DFT results

GFN1-xTB (tight binding) gives TiO2-II in Pbcn (-0.8% uniaxial strain along [001]) a theoretical E$_{gap}$ of 2.04 eV. In experiments on TiO2 (Pbcn), the optical gap is 3.18 eV (nanostructure, roughly, taken as an indirect gap, at an unstated temperature, by EELS and diffuse reflectance, on a nanocrystalline powder). optB88-vdW gives NiAl2 in P-3m1 (-2.4% uniaxial strain along [0001]) a theoretical E$_{gap}$ of 0.00 eV. optB88-vdW gives GaBAs2 in P-4m2 a theoretical E$_{gap}$ of 0.54 eV. HSE06@PBE gives Ga$_3$PAs$_2$ in Cm (Cm site ordering) a theoretical E$_{gap}$ of 1.67 eV. HSE06@PBE predicts that LiBiPb$_2$O$_6$ in R3 ((0001) in-plane biaxial strain of -0.5%) (remark: doubtful: the step to a band edge, which was taken from another method's bands, may not hold here) has a theoretical E$_{gap}$ of 1.41 eV. PBEsol gives Sc2YAlO6 in P-6m2 a theoretical E$_{gap}$ of 3.45 eV. RPBE+D3 gives SnGeSi$_2$O$_8$ in Cmmm ((001) in-plane biaxial strain of +1.6%) a theoretical E$_{gap}$ of 2.04 eV. r2SCAN gives WMoS$_2$Se$_2$ in P$\bar{6}$m2 ((0001) in-plane biaxial strain of +3%) (remark: doubtful: the gap is so narrow that the bands may be crossed or inverted) a theoretical E$_{gap}$ of 0.07 eV. Experimentally, WMoS2Se2 (alloy, P63/mmc) has an optical gap of 1.74 eV (nanostructure, UV-Vis absorbance).